Simulation summary

indium monotelluride in P-6m2; r²SCAN+D3(BJ); calculated direct gap E<sub>g</sub>,dir 0.768 eV; vs lab value: InTe (tetragonal TlSe-type, I4/mcm): band gap 0.4 eV (77 K, scanning tunnelling spectroscopy)
zinc blende cadmium telluride (110), 6.9 Å film; HSE06@PBE; calculated direct gap E<sub>g</sub>,dir 2.216 eV; vs lab value: bulk CdTe (F-43m): band gap 1.44 eV
rock-salt NaF in Fm-3m; HSE06@PBE; calculated direct gap E<sub>g</sub>,dir 8.495 eV; vs lab value: band gap 12.0 eV (NaCl structure, approximate value)
YScN2 in P4/mmm, (110) surface, 11.7 Å film; HSE03; calculated direct gap E<sub>g</sub>,dir 0.783 eV
Mo<sub>2</sub>S<sub>3</sub>Se in Cm, two-dimensional crystal, 2 layers; r²SCAN+D3(BJ); calculated direct gap E<sub>g</sub>,dir 1.436 eV
CdZnO2 in Pmn21, (100) surface, 6.8 Å film; HSE06@PBE; calculated direct gap E<sub>g</sub>,dir 2.422 eV
WMoS<sub>4</sub> in Cm, two-dimensional crystal, 1 layer; PBE+D3(BJ); calculated direct gap E<sub>g</sub>,dir 1.794 eV; vs lab value: bulk WMoS4 (alloy, P63/mmc): smallest direct gap 1.85 eV (photoluminescence)
SnGeSe<sub>2</sub> in Pmc2<sub>1</sub>; HSE06@PBE; calculated direct gap E<sub>g</sub>,dir 1.414 eV